Simulation summary

DFT-PBE predicts that SrRuO3 (space group Imma) has a density of states within about 0.2 eV of the Fermi level of 0.389 states/eV per atom, a spin polarisation near the Fermi level of -52.47 % and a largest spin moment on one atom of 1.068 μB. As measured, SrRuO3 (Pnma) has an ordered moment of 1.4 μB (for Ru, neutron powder diffraction).
HSE06@PBE predicts that W2Zn3Mg3N8 (space group No. 6) (+1.5% biaxial strain in the (001) plane) has a calculated band gap of 4.19 eV.
DFT-r2SCAN predicts that AuAgTi6 (space group No. 123) (P4/mmm order with 33% unlike pairs) has a density of states within about 0.4 eV of the Fermi level of 1.395 states/eV per atom and an energy relative to the Fm-3m order of 16.33 meV/atom.
PET-OMat-S (machine-learned potential) gives AlNiBi2O6 (space group No. 146) a bulk modulus of 113 GPa.